Calculated properties

formula & space group & case & method & calculated energy band gap [eV] & experiment \\
\hline
Ge$_{2}$NBr & Pmn2$_{1}$, orthorhombic & - & LDA & 0.67 & - \\
HfZr3O8 & Immm & - & PBE0@PBE & 6.33 & - \\
Sn2SSe & - & sheet & HSE06 & 1.36 & - \\
Cr2TiS4 & C2/m & -2% uniaxial strain along [001] & HSE06 & 0.00 & - \\
HfTiZr$_{2}$O$_{8}$ & P-1, triclinic & -1.5% (001) biaxial strain & r²SCAN & 2.96 & - \\
PdNi$_{3}$SiGe$_{3}$ & Pm, monoclinic & shear strain of +1.12% between the [001] and [010] directions & GGA-PBE & 0.00 & - \\
Ga$_{4}$P$_{2}$AsSb & I-4, tetragonal & -0.8% (110) biaxial strain & HSE06@PBE & 1.44 & - \\
Li$_{8}$HfO$_{6}$ & R-3, rhombohedral & - & AM05 & 5.54 & - \\
BiScO$_{3}$ & R3c, rhombohedral & - & HSE06 & 4.21 & - \\
PbBi2SnO6 & R32 & - & GGA-PBE & 0.82 & - \\
Cs$_{2}$SnBrI$_{5}$ & I4mm, tetragonal & (001) biaxial strain, ε$_{∥}$ = +2.4%, ε$_{⊥}$ = 0 & GGA-PBE & 0.31 & Cs2SnBrI5 (alloy, Fm-3m): optical gap 1.38 eV (film, UV-vis-NIR absorption edge) \\
MoS2 & - & sheet, +3% biaxial strain in its plane & non-SCC DFTB+LJ (tight binding) & 0.65 & - \\